{"formula": "Al4CO4", "sg": "Cmc21", "case": "(010) surface", "xc": "r²SCAN+rVV10", "depth of the valence band maximum below the vacuum level in semilocal DFT [eV]": 7.51, "electron affinity at the semilocal level [eV]": 3.25}
{"formula": "Li5Ti10B24", "sg": "P6/mmm", "xc": "DFT (r2SCAN)", "E_form [eV/atom]": -0.90}
{"formula": "Ca7Mg16BeF48", "sg": "Pm", "case": "(10-1) surface", "xc": "DFT (r2SCAN)", "E_surf [J/m^2]": 0.65}
{"formula": "ordered CaCd₀.₇₅Zn₀.₂₅Hf₂O₆", "sg": "#2", "xc": "DFT (r2SCAN)", "rigidity modulus [GPa]": 57, "Young's modulus [GPa]": 151}
{"formula": "SmMoN₃ (112̄0) surface", "sg": "#161", "xc": "DFT (r2SCAN)", "remark": "4f levels left out", "ionisation energy [eV]": 5.63}
{"formula": "La₂Th", "sg": "#71", "xc": "RPA on RPBE's orbitals, for r²SCAN+rVV10's lowest face", "RPA surface energy [J/m^2]": 0.93}
{"formula": "Fe4Co5", "sg": "I4/mmm", "case": "(301) surface", "xc": "DFT (r2SCAN)", "E_surf [J/m^2]": 2.60}
{"formula": "CsHf₄Ta₂Te₂Se₂", "sg": "#115", "xc": "r²SCAN+rVV10", "density ρ [g/cc]": 9.07, "cohesive energy [eV/atom]": 5.83, "Fermi-level density of states [per eV per atom]": 0.361}
{"formula": "Ca₇Ta₁₆TeO₄₈", "sg": "#8", "xc": "r²SCANh", "volume per atom [Å3/atom]": 13.0}
{"formula": "CdAs2", "sg": "I4122", "xc": "hybrid DFT (HSE06)", "E_form [eV/atom]": -0.13, "observed": "formation enthalpy = -23.4 kJ/mol (by electromotive force measurements)"}
{"formula": "marcasite-type NiSe₂ (101) surface", "sg": "#58", "xc": "HSE06, as a correction to r²SCAN+rVV10", "remark": "about 0.3 eV more on a face of like energy", "ionization potential from the HSE06 hybrid functional [eV]": 5.29, "HSE06 electron affinity of the most stable surface [eV]": 4.00}
{"formula": "Ni₂B (310) surface", "sg": "#64", "case": "no spin", "xc": "DFT (r2SCAN)", "workfunction [eV]": 4.89}